YInGa2N4 [I-4, tetragonal], -3.6% biaxial strain in (001), no Poisson relaxation
functional: r²SCAN
energy relative to the unstrained structure: 41.69 meV atom⁻¹
average in-plane stress (tensile positive): -14.45 GPa

NaFePb2O6 [R3, rhombohedral]
functional: GGA-PBEsol
remark: doubtful; without LO-TO splitting
highest optical phonon frequency at Γ: 584 cm⁻¹

stishovite (silicon dioxide)
functional: GGA-PBEsol
remark: without LO-TO splitting
highest optical phonon frequency at Γ: 927 cm⁻¹
experimental value: highest zone-centre phonon = 966.2 cm⁻¹ (Raman)

nitratine (NaNO3) [R-3c]
functional: DD-RSH-CAM
computed direct band gap: 9.796 eV

ilmenite nickel titanium oxide, ε_[1-100] = +4.5%, uniaxial
functional: HSE06
remark: not the ground state
min. optical phonon freq. at Γ (imag. as negative): 179.7 cm⁻¹

NbTiPd2Cu2Al2 [P-4m2, tetragonal]
functional: PET-MAD-S 1.6 (machine-learned potential)
enthalpy of formation: -0.5 eV per atom

Sc2Co3Pt [R-3m]
functional: LDA
remark: doubtful: it includes the strain energy of another functional's geometry
enthalpy of formation: -0.6 eV per atom

AgCuAl6 [Cmmm, orthorhombic]
functional: GGA-PBEsol
average DOS within approximately ±0.2 eV of the Fermi level: 0.300 states/eV per atom

SrCaWMoO8 [I-4, tetragonal]
functional: HSE06
enthalpy of formation: -2.6 eV per atom

Hf3SSe5 [P3m1, trigonal]
functional: LDA
volume per atom: 23 Å3/atom

Hf2SnSe6 [R-3, rhombohedral]
functional: r2SCAN+D3(BJ)
enthalpy of formation: -1.1 eV per atom

ScZrSi2Bi2 [P4mm, tetragonal]
functional: LDA
average DOS within approximately ±0.2 eV of the Fermi level: 0.462 states/eV per atom

Cs2NaZnF6 [Fm-3m, cubic]
functional: HSE06
volume per atom: 17 Å3/atom

In3GaP3Sb [Pmm2, orthorhombic]
functional: mTASK
remark: doubtful
harmonic mean of the directional hole effective masses: 0.332 m_e

Sc2O3 (scandium(III) oxide) [R-3, rhombohedral]
functional: GGA-PBEsol
enthalpy of formation: -3.6 eV per atom
experimental value: Sc2O3 (Ia-3): formation enthalpy = -3.949 eV/atom

Pt2CoAl3 [P4/mmm, tetragonal], ε_[110] = -1.5%, uniaxial
functional: r2SCAN+SOC
volume per atom: 13 Å3/atom

LiAgAl2S4 [I-42m, tetragonal]
functional: PET-OMat-S (machine-learned potential)
elastic stiffness constant C44: 27.99 GPa
VRH Poisson's ratio: 0.312
vL (polycrystal): 5.436 km/s
S-wave velocity of the polycrystalline material: 2.843 km/s
θD from the mean sound velocity: 345.0 K

ZnS (zinc(II) sulfide) [R3m, rhombohedral], +4.5% biaxial strain in (0001), no Poisson relaxation
functional: HSE06
min. optical phonon freq. at Γ (imag. as negative): 59.42 cm⁻¹

PbGe5Si2 [Pmm2, orthorhombic]
functional: r²SCAN
volume per atom: 24 Å3/atom

LaSc2Ni [P4/mmm]
functional: r²SCAN
remark: without LO-TO splitting
highest optical phonon frequency at Γ: 235 cm⁻¹

delafossite silver indium oxide [R-3m, rhombohedral], ε_[1-100] = +2.4%, uniaxial
functional: HSE06
computed direct band gap: 2.495 eV
energy relative to the unstrained structure: 3.747 meV atom⁻¹
uniaxial stress (+ tensile, − compressive): 3.363 GPa
experimental value: unstrained AgInO2 (3-layer polytype, R-3m): smallest direct gap = 3.0 eV (powder, diffuse reflectance)

GeN [Pnnm, orthorhombic]
functional: r²SCAN
volume per atom: 15 Å3/atom

MgCdSnSe3 [Cm, monoclinic]
functional: r²SCAN
computed bandgap energy: 0.4 eV

TiNbMoGa [P4mm, tetragonal]
functional: GGA-PBEsol
bulk modulus B0: 175 GPa

1T-niobium diselenide, ε_[1-100] = +0.75%, uniaxial
functional: r2SCAN+D3(BJ)
min. optical phonon freq. at Γ (imag. as negative): 153.1 cm⁻¹

stannite copper zinc tin sulfide, ε_[100] = +1.5%, uniaxial
functional: LDA
energy relative to the unstrained structure: 0.749 meV atom⁻¹
uniaxial stress (+ tensile, − compressive): 0.866 GPa

Mo3Ru5 [P-6m2, hexagonal]
functional: r2SCAN-L
average DOS within approximately ±0.2 eV of the Fermi level: 0.934 states/eV per atom

Rb2AlH5 [P4/mmm, tetragonal]
functional: LDA
min. optical phonon freq. at Γ (imag. as negative): 74.36 cm⁻¹

CsBr [P63/mmc], started as wurtzite
functional: r²SCAN
volume per atom: 61 Å3/atom

Ge6SiC [P3m1], -0.75% biaxial strain in the (0001) plane
functional: GGA-PBEsol
min. optical phonon freq. at Γ (imag. as negative): 50.21 cm⁻¹

HfV3CN3 [Amm2, orthorhombic], in the HfNb3CN3 lattice
functional: HSE06
computed bandgap energy: 0.0 eV

phi-AgIn2 [I4/mcm, tetragonal], (110) biaxial strain, ε = -4.5%
functional: HSE06
remark: doubtful
energy relative to the unstrained structure: 22.00 meV atom⁻¹